Computed values

We ran GLLB-SC on CdZnS$_2$ (P3m1) (-0.75% uniaxial strain parallel to [1-100]) and found that its calculated E$_g$ (direct) is 2.523 eV.
When a sheet of HfSnS4 is calculated with PBEsol, the calculated E$_g$ (direct) is 0.963 eV.
When unstrained ZnS (zincblende, F-43m) is measured, the band gap is 3.54 eV (300 K, direct). When zinc-blende ZnS (F-43m) (+2.4% strain along the [111] axis, no transverse cell relaxation) is calculated with HSE06, the calculated E$_g$ (direct) is 2.986 eV.
When InGaPAs (Pm) (biaxial ε$_∥$ = +1.2%, (100) plane) is calculated with HSE06@PBE, the calculated E$_g$ (direct) is 1.130 eV.
When HgZnS$_2$ (R3m) is calculated with GLLB-SC, the calculated E$_g$ (direct) is 1.145 eV.
We ran PBE0@PBE on Tl$_2$TeCl$_6$ (Fm-3m) (-1% uniaxial strain parallel to [001]) and found that its calculated E$_g$ (direct) is 3.997 eV.
We ran HSE06@PBE on PtPdF$_8$ (C2) (+1% strain along the [100] axis, no transverse cell relaxation) and found that its calculated E$_g$ (direct) is 2.397 eV.
When SnSi4C5 (P3m1) is calculated with HSE06@PBE, the calculated E$_g$ (direct) is 3.540 eV.
We ran optB88-vdW on AlBN$_2$ (Pmm2) (at a pressure of 6 GPa) and found that its calculated E$_g$ (direct) is 3.074 eV.
When 2H-copper aluminum dioxide is calculated with HSE06, the calculated E$_g$ (direct) is 4.059 eV.
We ran LDA on Cs$_6$OCl$_4$ (R-3c) (+1% uniaxial strain parallel to [0001]) and found that its calculated E$_g$ (direct) is 2.097 eV.
We ran HSE06@PBE on SnGeSi$_2$O$_8$ (C2) and found that its calculated E$_g$ (direct) is 5.132 eV.
When BiSbSeTe2 (Cm) (-2.4% uniaxial strain along [100]) is calculated with HSE06@PBE, the calculated E$_g$ (direct) is 0.364 eV.
As measured, unstrained GeS (Pnma) has a smallest direct gap of 1.59 eV (single crystal, 295 K, photoreflectance). When orthorhombic germanium(II) sulfide (Pnma) (biaxial ε$_∥$ = +3%, (100) plane) is calculated with PBE0@PBE, the calculated E$_g$ (direct) is 2.683 eV.
We ran revPBE on B$_3$N$_2$P (Imm2) and found that its calculated E$_g$ (direct) is 0.795 eV.
When Ga$_8$Se$_5$S$_3$ (Cm) is calculated with LDA, the calculated E$_g$ (direct) is 1.029 eV.
When Mg$_2$HfSnO$_6$ (Fm-3m) (at a pressure of 4.5 GPa) is calculated with GLLB-SC, the calculated E$_g$ (direct) is 4.489 eV.
We ran r2SCAN+rVV10 on pre-perovskite lead(II) titanate and found that its calculated E$_g$ (direct) is 2.580 eV.
When PdPtBr4 (Pc) is calculated with PBE, the calculated E$_g$ (direct) is 1.067 eV.
We ran PBE+D3 on In$_3$P$_2$As (P3m1) (biaxial ε$_∥$ = -2%, (0001) plane) (remark: doubtful: the gap is so narrow that the bands may be crossed or inverted) and found that its calculated E$_g$ (direct) is 0.087 eV.
When TiGe$_3$Si$_2$N$_8$ (Pm) is calculated with r2SCAN, the calculated E$_g$ (direct) is 2.668 eV.
When Ag$_5$BiS$_4$Cl$_2$ (Amm2) is calculated with HSEsol, the calculated E$_g$ (direct) is 0.560 eV.
When TiO2 (I41/amd) is measured, the smallest direct gap is 3.98 eV (anatase, experiment quoted from earlier work). When anatase titanium(IV) oxide is calculated with PBE0, the calculated E$_g$ (direct) is 4.728 eV.
When GeSiO$_4$ (Ima2) (fixed SnSiO$_4$ cell) is calculated with HSE06@PBE, the calculated E$_g$ (direct) is 4.681 eV.
We ran HSE03 on Na$_2$TeCl$_3$Br$_3$ (R3m) and found that its calculated E$_g$ (direct) is 2.982 eV.
When RbAu$_3$O$_2$ (P-3m1) is calculated with LDA, the calculated E$_g$ (direct) is 1.800 eV.
In experiments on unstrained LaAlO3 (perovskite, R-3c), the band gap is 5.6 eV. When cubic lanthanum aluminium oxide (-1% uniaxial strain parallel to [001]) is calculated with HSE06@PBE, the calculated E$_g$ (direct) is 5.248 eV.
When SnSi5 (P21/m) (-1% biaxial strain in the (001) plane) is calculated with HSE03, the calculated E$_g$ (direct) is 0.602 eV.
When InScO3 (P63/mmc) is calculated with B3LYP, the calculated E$_g$ (direct) is 4.512 eV.
Measurements on ScCuO2 (3-layer polytype, R-3m) find an optical gap of 3.88 eV (powder, UV-vis absorption spectra). We ran B3LYP on 2H-ScCuO$_2$ and found that its calculated E$_g$ (direct) is 4.139 eV.
We ran r2SCAN0 on CdZnGeO$_4$ (Imma) (+1.5% (010) biaxial strain, out-of-plane dimension fixed) and found that its calculated E$_g$ (direct) is 3.669 eV.
When CaMgGe (F-43m) (biaxial ε$_∥$ = -2%, (111) plane) is calculated with WC, the calculated E$_g$ (direct) is 1.038 eV.